Computed values

Q: What does MACE-MPA-0 (machine-learned potential) give for HfNbGe2O8 in I-4m2 (remark: without LO-TO splitting)?
A: The highest-frequency Γ mode without LO–TO splitting is 832 cm^-1.

Task: estimate the GGA-PBEsol result for orthorhombic ordered Ta₀.₅Nb₀.₅P in Imm2 (biaxially strained by +1% in the (100) plane) (remark: without LO-TO splitting).
Answer: highest-frequency Γ mode without LO–TO splitting 393 cm^-1

Task: estimate the Tersoff (force field) result for wurtzite Si₀.₅Ge₀.₅ ([112̄0] axis strained uniaxially by -1.5%) (remark: without LO-TO splitting).
Answer: highest-frequency Γ mode without LO–TO splitting 457 cm^-1
In the lab, Si0.5Ge0.5 (diamond-type random alloy, Fd-3m) shows a highest zone-centre phonon of 490 cm⁻¹ (film, 300 K, Raman scattering).

Q: What does MACE-MPA-0 (machine-learned potential) give for NaLiTa2O6 in R3 (remark: without LO-TO splitting)?
A: The highest-frequency Γ mode without LO–TO splitting is 917 cm^-1.

Q: What does MACE-MPA-0 (machine-learned potential) give for monoclinic Hf₂In₂O₇ in C2/m (remark: without LO-TO splitting)?
A: The highest-frequency Γ mode without LO–TO splitting is 824 cm^-1.

Task: estimate the PET-OMat-S (machine-learned potential) result for orthorhombic FeSeTe in Pmn2₁ ([010] axis strained uniaxially by +0.75%) (remark: without LO-TO splitting).
Answer: highest-frequency Γ mode without LO–TO splitting 273 cm^-1

Q: What does PET-MAD-S 1.6 (machine-learned potential) give for hexagonal-diamond germanium (under 4.5 GPa) (remark: without LO-TO splitting)?
A: The highest-frequency Γ mode without LO–TO splitting is 314 cm^-1.
In the lab, Ge (4-layer polytype, P63/mmc) at ambient pressure shows a highest zone-centre phonon of 299 cm⁻¹ (powder, Raman).

Task: estimate the optB88-vdW result for wurtzite GaN in P63mc (remark: without LO-TO splitting).
Answer: highest-frequency Γ mode without LO–TO splitting 655 cm^-1
Experiment gives GaN (P63mc) a highest zone-centre phonon of 692 cm⁻¹ (300 K, inelastic x-ray scattering).

Q: What does PET-OMat-S (machine-learned potential) give for tetragonal IrV (biaxially strained by -0.75% in the (001) plane) (remark: without LO-TO splitting)?
A: The highest-frequency Γ mode without LO–TO splitting is 235 cm^-1.

Task: estimate the GGA-PBEsol result for cubic CuIn₂ in Fm3̄m (remark: without LO-TO splitting).
Answer: highest-frequency Γ mode without LO–TO splitting 159 cm^-1

Task: estimate the SevenNet-l3i5+D3(BJ) (machine-learned potential) result for trigonal ordered AlTe₀.₂₅Se₀.₂₅S₀.₅ in P3m1 ((0001) biaxial strain, ε_∥ = +1.5%, ε_⊥ = 0) (remark: without LO-TO splitting).
Answer: highest-frequency Γ mode without LO–TO splitting 512 cm^-1

Task: estimate the GGA-PBEsol result for rhombohedral ordered Ga₀.₅Al₀.₅N in R3̄m (remark: without LO-TO splitting).
Answer: highest-frequency Γ mode without LO–TO splitting 683 cm^-1

Q: What does PET-OMat-S (machine-learned potential) give for rhombohedral ordered Sn₀.₂₅Ge₀.₇₅Te in R3m (remark: without LO-TO splitting)?
A: The highest-frequency Γ mode without LO–TO splitting is 146 cm^-1.

Q: What does GGA-PBEsol give for tetragonal NaSb in P4/mmm (remark: without LO-TO splitting)?
A: The highest-frequency Γ mode without LO–TO splitting is 182 cm^-1.

Task: estimate the MACE-MPA-0+D3(BJ) (machine-learned potential) result for orthorhombic AsO₆Pb₂Sc in Imm2 (remark: doubtful; without LO-TO splitting).
Answer: highest-frequency Γ mode without LO–TO splitting 730 cm^-1

Task: estimate the MACE-MPA-0 (machine-learned potential) result for orthorhombic AuPb₄ in Ccce (remark: without LO-TO splitting).
Answer: highest-frequency Γ mode without LO–TO splitting 95 cm^-1

Q: What does MACE-MPA-0 (machine-learned potential) give for orthorhombic CuInSSe in Pmm2 ([100] axis strained uniaxially by -0.75%) (remark: without LO-TO splitting)?
A: The highest-frequency Γ mode without LO–TO splitting is 264 cm^-1.

Task: estimate the GGA-PBE result for w-boron nitride in P6₃mc (biaxially strained by +0.75% in the (0001) plane) (remark: without LO-TO splitting).
Answer: highest-frequency Γ mode without LO–TO splitting 1102 cm^-1
As measured, unstrained BN (hexagonal, AA' stacking, P63/mmc) has a highest zone-centre phonon of 1366 cm⁻¹ (Raman spectroscopy).

Q: What does SevenNet-l3i5+D3(BJ) (machine-learned potential) give for Sc2HfGeO7 in Cmc21 (remark: without LO-TO splitting)?
A: The highest-frequency Γ mode without LO–TO splitting is 796 cm^-1.

Task: estimate the GGA-PBEsol result for rhombohedral gallium(III) phosphide in R3̄m (biaxially strained by +3.6% in the (0001) plane) (remark: without LO-TO splitting).
Answer: highest-frequency Γ mode without LO–TO splitting 446 cm^-1
When unstrained GaP (zinc blende, F-43m) is measured, the highest zone-centre phonon is 367 cm⁻¹ (Raman spectroscopy).

Task: estimate the PET-MAD-S 1.6 (machine-learned potential) result for monoclinic BiSe₄Ta in C2/c (remark: doubtful: it relaxed to a cell whose proportions differ from the given one's by over 8%; without LO-TO splitting).
Answer: highest-frequency Γ mode without LO–TO splitting 251 cm^-1

Task: estimate the PBE+D3(BJ) result for L12 Ag₃Au in Pm3̄m (remark: without LO-TO splitting).
Answer: highest-frequency Γ mode without LO–TO splitting 179 cm^-1

Task: estimate the r²SCAN+D3(BJ) result for Janus SnSSe in P3m1 (+3.6% uniaxial strain along [11-20]) (remark: without LO-TO splitting).
Answer: highest-frequency Γ mode without LO–TO splitting 311 cm^-1

Task: estimate the GGA-PBEsol result for trigonal ordered MgS₀.₅Te₀.₅ in P3m1 (remark: without LO-TO splitting).
Answer: highest-frequency Γ mode without LO–TO splitting 344 cm^-1